First-principles data

## V3Re5B4 (vanadium rhenium boride) (space group P1)
r²SCAN results
shear modulus of elasticity: 181 GPa
elastic modulus: 463 GPa

## K3FeO3 (potassium iron oxide) (space group C2/m)
r²SCAN+rVV10 results
magnetic moment per atom: 0.0 Bohr magnetons per atom

## KGaF4 (potassium gallium fluoride) (space group Cmcm)
r²SCAN results
mean atomic volume: 15 Å3/atom
expt.: KGaF4 (Pnma): volume = 14.56 Å³/atom (diffraction)

## CuMnF4 (copper manganese fluoride) (space group P-1)
HSE06 results
theoretical direct band gap: 2.55 eV

## Ga2BiOF7 (space group Imm2)
HSE06 results
theoretical direct band gap: 6.01 eV
density ρ: 5.22 g/cm³
decomposition energy ΔE_d (compound minus competing phases): 45 meV/atom

## Cu2HfCl4F2 (space group Fmmm)
r²SCAN results
formation energy per atom: -1.9 eV per atom

## KCeAuS3 (potassium cerium gold sulfide) (space group Cmcm)
HSE06 results
theoretical VBM–CBM gap: 1.8 eV

## SiNHCl7 (space group P1)
r²SCAN+rVV10 results
density ρ: 1.86 g/cm³
decomposition energy ΔE_d (compound minus competing phases): 215 meV/atom
cohesive energy per atom: 2.82 eV per atom

## RbBiS2 (rubidium bismuth sulfide) (space group R-3m)
r²SCAN+rVV10 results
density ρ: 5.25 g/cm³
cohesive energy per atom: 3.32 eV per atom

## intermetallic Mn2Fe2PtZn (space group P4/nmm)
r²SCAN results
formation energy per atom: -0.2 eV per atom

## K2NaBi (space group P63/mmc)
r²SCAN+rVV10 results
magnetic moment per atom: 0.0 Bohr magnetons per atom

## Co2Ge3Se8 (space group I-4)
r²SCAN results
density ρ: 4.99 g/cm³
decomposition energy ΔE_d (compound minus competing phases): 27 meV/atom
cohesive energy per atom: 3.48 eV per atom

## Cs2LiScCl6 (cesium lithium scandium chloride) (space group Fm-3m)
r²SCAN results
mean atomic volume: 27 Å3/atom
expt.: Cs2LiScCl6 (R-3m): volume = 27.66 Å³/atom (diffraction)

## BaCu2CdF8 (barium copper cadmium fluoride) (space group I422)
r²SCAN results
maximum local moment m_max: 0.76 μB
magnetic polarization J: 0.00 T
lowest energy among non-FM spin configurations, referenced to FM: -2 meV per magnetic atom

## KSrCl3 (potassium strontium chloride) (space group Cmcm)
r²SCAN+rVV10 results
density ρ: 2.61 g/cm³
decomposition energy ΔE_d (compound minus competing phases): 36 meV/atom
cohesive energy per atom: 4.01 eV per atom

## Ag7ZrF15 (silver zirconium fluoride) (space group Cm)
r²SCAN results
mean atomic volume: 15 Å3/atom